Simulation summary

Within SCAN, Si2 Ti1 V1 in Pmmm, No. 47 is found to have an average DOS within approximately ±0.2 eV of the Fermi level of 0.601 states/eV per atom and a mean magnitude of the group velocity on the Fermi surface of 4.333 10⁵ m/s.

Within PBE+D3, SrPbCuO3 in Imm2 is found to have an average DOS within approximately ±0.2 eV of the Fermi level of 0.131 states/eV per atom.

Within HSE06@PBE, ordered MoSe₁.₅Te₀.₅ in P3m1, No. 156 (ε_[112̄0] = -1%, uniaxial) is found to have a calculated direct gap E_g,dir of 1.741 eV. In experiments on MoSe1.5Te0.5 (alloy, P63/mmc), the optical gap is 1.42 eV (1 layer, photoluminescence peak).

Ag1 Co1 Ga1 in P3m1, No. 156 (FM ordering) was studied in rSCAN, where its average DOS within approximately ±0.4 eV of the Fermi level equals 0.481 states/eV per atom, its spin polarization ratio near the Fermi energy equals -30.37 % and its maximum local spin moment equals 1.696 Bohr magnetons.